Simulation summary

- Cs2Mg2PAs (space group P4mm): DFT (PBEsol) polycrystalline shear modulus in the Voigt-Reuss-Hill approximation 17.58 GPa, Hill Young's modulus E_H 41.69 GPa, elastic stiffness constant C11 62.49 GPa, elastic stiffness constant C12 7.97 GPa, elastic stiffness constant C13 12.82 GPa
- monoclinic YScAu2O6 (space group #10): r2SCAN meta-GGA E_f -1.9 eV atom⁻¹
- tetragonal YBiO4 (space group #141): SOGGA (remark: doubtful: it includes the strain energy of another functional's geometry) E_f -1.9 eV atom⁻¹
- orthorhombic EuMnSbF (space group #59): DFT (PBEsol) largest F–ligand distance in the first coordination shell 2.489 Å
- hexagonal LuCuSi (space group #194): DFT (PBEsol) mean atomic volume 17 Å³/atom [measured: volume = 17.33 Å³/atom (diffraction)]
- inverse Heusler Mn2RuSn: DFT (PBEsol) mean atomic volume 14 Å³/atom
- orthorhombic SrPtO3 (space group #63): DFT (PBEsol) Debye temperature from elastic constants 412.3 K
- powellite (CaMoO4): DFT-LDA mean atomic volume 12 Å³/atom [measured: volume = 12.99 Å³/atom (298 K, diffraction)]
- tetragonal TaB2 (space group #141): DFT (PBEsol) elastic stiffness constant C33 653.8 GPa, elastic stiffness constant C44 223.9 GPa, ħω_p (directional average) 8.795 eV, in-plane Drude plasma frequency 8.967 eV, intraband plasma energy for polarisation parallel to the c axis 8.441 eV, ρ_0λ averaged over transport directions 6.068 10⁻¹⁶ Ω m²
- trigonal Na2ZrAs2 (space group #164): PET-OMat-S (machine-learned potential) mean atomic volume 24 Å³/atom
- orthorhombic CrWN2 (space group #25): revTPSS mean density of states in a window of roughly ±0.2 eV centred on E_F 0.665 states/eV per atom, average v_F 3.172 10⁵ m/s
- monoclinic ScTaO4 (space group #14): HSE06 hybrid DFT calculated E_g 4.2 eV
- MgScPt (space group I4mm): DFT (PBEsol) lowest optical-branch frequency at the BZ center (negative for an imaginary mode) 146.4 cm⁻¹
- orthorhombic ordered Cs0.5Rb0.5KZnO2 (space group #38): r2SCAN meta-GGA volumetric mass density 3.588 g/cm^3, mean nearest-neighbour distance 2.164 Å, lattice parameter along the a axis 5.784 Å, lattice constant b 5.806 Å, cell length c 13.54 Å, mean separation ⟨d⟩ between rubidium and its 5 closest neighbors 2.898 Å
- K2CdSiO4 (space group I-4): GW (G₀W₀@HSE06) calculated E_g 5.5 eV
- trigonal BaSi2, sheared by +1.8% between the [0001] and [1-100] axes: DFT (PBEsol) electrical resistivity at 300 K 27 μΩ cm
- NiCuGa2 (space group I-4m2): SCAN (remark: doubtful: it includes the strain energy of another functional's geometry) E_f -0.2 eV atom⁻¹
- monoclinic ordered SnS1.75Se0.25 (space group #8): rVV10 calculated E_g 0.8 eV
- tetragonal Zr2NiZn (space group #123): HSE06 hybrid DFT calculated E_g 0.0 eV
- orthorhombic Tl2SBr3Cl3 (space group #42): r2SCAN meta-GGA mean atomic volume 28 Å³/atom
- monoclinic ordered Ga0.5Al0.5As0.75Sb0.25 (space group #5): PET-OMAD-S+D3(BJ) (machine-learned potential) mean atomic volume 23 Å³/atom
- YCo2BGe (space group I4mm): r2SCAN meta-GGA phonon-limited in-plane resistivity ρ_ab at 300 K 29.19 μΩ cm, phonon-limited resistivity along the c axis at 300 K 11.41 μΩ cm, e-ph coupling constant 0.305, electron mean free path (EMFP) at 300 K 7.025 nm
- orthorhombic NiCu3 (space group #47): r2SCAN meta-GGA mean density of states in a window of roughly ±0.2 eV centred on E_F 0.488 states/eV per atom, average v_F 5.051 10⁵ m/s, polycrystalline shear modulus in the Voigt-Reuss-Hill approximation 62.62 GPa, Hill Young's modulus E_H 168.2 GPa, Poisson's ratio from the Hill-averaged bulk and shear moduli 0.343, v_L (polycrystal) 5.319 km/s
- BeZn3Te4 (space group R3m), +2.25% shear strain between [1-100] and [0001]: TASK calculated E_g 2.8 eV